Crystal; Space group; Case; experiment; Method; Remark; Result
Sr; Im-3m; -; -; rev-vdW-DF2; -; "DOS near EF (about ±0.2 eV) 1.736 states/eV per atom; mean Fermi velocity ⟨vF⟩ 2.732 10⁵ m/s; energy relative to the face-centred cubic (fcc) structure 25.73 meV/atom"
Mn2IrCo; C2/m; at 2.5 GPa; -; LDA; not the ground state; "DOS near EF (about ±0.2 eV) 1.560 states/eV per atom; mean Fermi velocity ⟨vF⟩ 2.781 10⁵ m/s; largest local spin magnetic moment μ_spin 0.000 Bohr magnetons"
Ga6AlP3As4; R3m; +2% biaxial strain in the (0001) plane, other dimensions held; -; GFN1-xTB (tight binding); -; "strain energy per atom 8.323 meV/atom; mean in-plane stress (negative in compression) 2.755 GPa"
HfZrO4; P-4m2; -1.6% biaxial strain in the (001) plane; -; HSE06@PBE; -; computed lowest direct band-gap energy E_dir 6.488 eV
L10 PtFe; P4/mmm; -; volume = 13.80 Å³/atom (diffraction); GGA-PBE; -; atomic volume 14.0 Å³ per atom
CrCTe; Pmn2_1; -1% biaxial strain in the (010) plane; -; LDA; -; magnetization M 0.73 μB/atom
Zr3C2; P6_3/mmc; at 2 GPa; -; LDA; -; DOS near EF (about ±0.2 eV) 0.212 states/eV per atom
rhombohedral LiNbO3; R3c; -; -; GGA-PBEsol; doubtful; me* 1.34 m₀